Q: What does HSE06 give for pyrite FeS₂ (space group Pa3̄, cubic) (under 15 GPa)?
A: The computed electronic band gap is 1.7 eV.

Task: estimate the PBE0@PBE result for ordered ZnSe₀.₅Te₀.₅ (space group P4̄m2, tetragonal) (-2.4% (001) biaxial strain).
Answer: computed electronic band gap 2.6 eV
Measurements on unstrained ZnSe0.5Te0.5 (alloy, F-43m) find a band gap of 2.12 eV.

Task: estimate the GW (G0W0@PBEsol) result for AlGaScN₃ (space group P3m1, trigonal) (at the lattice parameters of ScInAlN₃).
Answer: computed electronic band gap 2.5 eV

Q: What does PBE give for BeF₂ (space group Fm3̄m, cubic)?
A: The computed electronic band gap is 6.4 eV.

Task: estimate the PBEsol result for zinc-blende GaN.
Answer: computed electronic band gap 1.7 eV
Experiment gives GaN (F-43m) a band gap of 3.3 eV (zincblende, 0 K).

Q: What does WC give for Al₃Co (space group P4/mmm, tetragonal)?
A: The computed electronic band gap is 0.0 eV.

Task: estimate the HSE06@PBE result for Zn₂CdO₃ (space group I4̄m2, tetragonal).
Answer: computed electronic band gap 1.7 eV

Task: estimate the LAK result for tetragonal PbTiO3 (space group P4mm) (-3% biaxial strain in the (001) plane).
Answer: computed electronic band gap 2.4 eV

Task: estimate the PBE result for NaCl-type BaO.
Answer: computed electronic band gap 2.1 eV
In experiments on it, the band gap is 4.2 eV (single crystal).

Task: estimate the HSE06@PBE result for dolomite MgCaC₂O₆ (space group R3̄, rhombohedral).
Answer: computed electronic band gap 7.3 eV

Q: What does LDA (VWN) give for GaBAs₂ (space group P4̄m2, tetragonal) (+2.4% biaxial strain in (001), no Poisson relaxation)?
A: The computed electronic band gap is 0.6 eV.

Task: estimate the r2SCAN result for NaYSe2 (space group R-3m) (-0.8% biaxial strain in the (0001) plane).
Answer: computed electronic band gap 2.2 eV

Task: estimate the HSE06@PBE result for cubic ZnS.
Answer: computed electronic band gap 3.4 eV
Experiment gives it a band gap of 3.68 eV (cubic, 298 K).

Q: What does PBE give for PbCdSe2 (space group R-3m)?
A: The computed electronic band gap is 0.4 eV.

Q: What does SCC-DFTB (tight binding) give for C (space group Fd-3m) (-1.6% biaxial strain in the (001) plane)?
A: The computed electronic band gap is 6.8 eV.
In experiments on unstrained C (diamond, Fd-3m), the band gap is 5.6 eV.

Task: estimate the HSE06 result for InAlN2 (space group R-3m).
Answer: computed electronic band gap 3.1 eV
As measured, Al0.5In0.5N (alloy, wurtzite, P63mc) has an optical gap of 2.56 eV (film, sputtered on sapphire, degenerate n-type 10^20-10^21 cm-3, Burstein-Moss shifted).

Q: What does HSE06 give for Janus SnSSe (space group P3m1, trigonal) (+1% (0001) biaxial strain)?
A: The computed electronic band gap is 1.4 eV.
Experiment gives SnSSe (alloy, P-3m1) a band gap of 1.59 eV (nanostructure, diffuse reflectance).

Task: estimate the PBEsol result for rock-salt SrSe (space group Fm-3m) (-1.5% biaxial strain in the (001) plane).
Answer: computed electronic band gap 1.9 eV
Measurements on unstrained SrSe (Fm-3m) find a band gap of 3.81 eV (single crystal, optical spectra).

Q: What does AM05 give for Ti₂CN (space group R3̄m, rhombohedral)?
A: The computed electronic band gap is 0.0 eV.

Task: estimate the r2SCAN result for Zn₂MgO₃ (space group P3m1, trigonal) (uniaxial strain ∥ [0001]: +1.5%, transverse dimensions constant).
Answer: computed electronic band gap 1.7 eV
When Zn2MgO3 (alloy, P63mc) is measured, the band gap is 3.99 eV (film, optical transmission).

Q: What does HSE06 give for Be2C (space group Fm-3m)?
A: The computed electronic band gap is 1.9 eV.

Task: estimate the GW (G0W0@PBE) result for half-Heusler NiScSb.
Answer: computed electronic band gap 0.7 eV
In the lab, it shows a band gap of 0.38 eV (Arrhenius fit of resistivity).

Task: estimate the PBEsol result for ZrVC2 (space group R3m) (on the lattice of ZrSiC2).
Answer: computed electronic band gap 0.0 eV

Q: What does r2SCAN give for Al₂GaNP₂ (space group P3m1, trigonal) (-2.25% (0001) biaxial strain)?
A: The computed electronic band gap is 0.4 eV.